Simulation summary

| crystal | symmetry | case | functional | remark | result | experimental value |
|---|---|---|---|---|---|---|
| ordered Sn0.25Si0.25Ge0.5 | P3m1 | neutral germanium vacancy (site 2 of 4), pure-element reservoirs, 32-atom supercell | rev-vdW-DF2 | doubtful: it includes the strain energy of another functional's geometry | formation energy 1.9 eV | - |
| In2Ga2AlAs5 | R3m | - | GGA-PBEsol | without LO-TO splitting | highest phonon wavenumber at q = 0 (without LO–TO splitting) 359 cm-1 | - |
| RbSrCO3F | - | (11-20) film, about 8 Å thick, with Se for the outermost O | LAK | - | valence band maximum below the vacuum level 5.3 eV | - |
| CoPdGeSi(100) | P2_1 | 14.1 Å thick | GGA-PBEsol | - | surface energy γ 1.0 J m⁻² | - |
| Fe2CoPd | P4/mmm | - | PET-OMat-S (machine-learned potential) | - | Voigt–Reuss–Hill shear modulus 58.62 GPa; E_Hill 157.7 GPa; elastic modulus C11 229.0 GPa; elastic modulus C12 110.8 GPa; elastic modulus C13 158.5 GPa; elastic modulus C33 232.1 GPa | - |
| layered hexagonal AlN(10-10) | - | 14.3 Å thick | HSE06@PBE | - | valence band maximum below the vacuum level 5.4 eV | AlN (P63mc): ionisation energy = 9.5 eV (air-exposed epitaxial film, unchanged after sputter and anneal, synchrotron ARUPS) |
| Nowotny–Juza LiMgAs(110) | - | 6.6 Å thick | HSE06@PBE | - | valence band maximum below the vacuum level 5.0 eV | - |
| Mg2ZnS3(11-20) | P-3m1 | 9.1 Å thick | PET-MAD-S 1.6 (machine-learned potential) | - | surface energy γ 0.9 J m⁻² | - |
| C11b WSi2(101) | - | 8.9 Å thick | PET-OMat-S (machine-learned potential) | - | surface energy γ 2.1 J m⁻² | - |
| TiVSi4(010) | Amm2 | 5.2 Å thick | GGA-PBEsol | - | workfunction 4.6 eV | - |
| gamma-GaSe | - | two-dimensional crystal, 2 ML | DFT-LDA | - | calculated direct gap Eg,dir 1.349 eV | GaSe (R3m): band gap = 2.3 eV (film, doped, 3 layers, 77 K, Scanning tunnelling spectroscopy) |
| Cd5SSe2Te2 | Cm | - | GGA-PBE | - | ΔHf -0.5 eV atom⁻¹ | - |
| GeSi2C2Sn | Cm | gallium replacing silicon, 1-in-10 replacement | GGA-PBEsol | - | unit-cell parameter a 5.917 Å; b-axis length 11.26 Å; length of lattice vector c 3.139 Å; ⟨dNN⟩ (dopant site, 3-fold coordination) 2.005 Å; relative change in volume per atom 0.460 % | - |
| cubic BAs | F-43m | (110) surface, 11.9 Å film | GGA-PBE | - | surface energy γ 1.5 J m⁻² | - |
| Ge13Si3 | Cm | neutral Ge vacancy (site 12 of 13), 32-atom cell | GGA-PBE | - | average displacement of first-nearest-neighbor atoms away from the defect site -0.609 Å; max. displacement of host atoms 2.241 Å | - |
| YAuZn4(11-20) | P6/mmm | 6.6 Å thick | GGA-PBE | doubtful | electronic density of states near the Fermi level (within about 0.2 eV) 0.622 states/eV per atom | - |
| PtNiGeSi(100) | Pmn2_1 | 5.3 Å thick | GGA-PBEsol | - | average nearest-neighbor distance ⟨dNN⟩ 2.328 Å; geometric slab thickness excluding atomic radii 3.523 Å; smallest interatomic separation 2.278 Å | - |
| AlNbO4 | Pnc2 | zinc replacing aluminum, 1-in-4 replacement | GGA-PBEsol | - | unit-cell parameter a 4.870 Å; b-axis length 4.626 Å | - |
| Ni2Cu5(11-20) | R-3m | 3.8 Å thick | EAM (force field) | - | surface energy γ 2.6 J m⁻² | - |
| ordered Hf0.75Zr0.25O2 | P1 | - | GGA-PBE | - | unit-cell parameter a 5.076 Å; b-axis length 5.108 Å; length of lattice vector c 5.301 Å | - |
| ordered PtGe0.5Si0.5(100) | Pmma | 9.8 Å thick | optB88-vdW | - | electronic density of states near the Fermi level (within about 0.2 eV) 0.203 states/eV per atom | - |
| ordered GaSe0.75S0.25 | P3m1 | neutral gallium-on-selenium antisite (site 1 of 6), supercell of 48 atoms | PBE+D3(BJ) | - | average displacement of first-nearest-neighbor atoms away from the defect site 0.109 Å; max. displacement of host atoms 0.164 Å | - |
| fluorite-type LuH2 | - | - | DFT-LDA | - | electronic density of states near the Fermi level (within about 0.4 eV) 0.200 states/eV per atom | - |
| Ge4S2TeSe | Pm | neutral germanium-on-selenium antisite, pure-element reservoirs, 32-atom supercell | r²SCAN | doubtful: it includes the strain energy of another functional's geometry | formation energy 2.4 eV | - |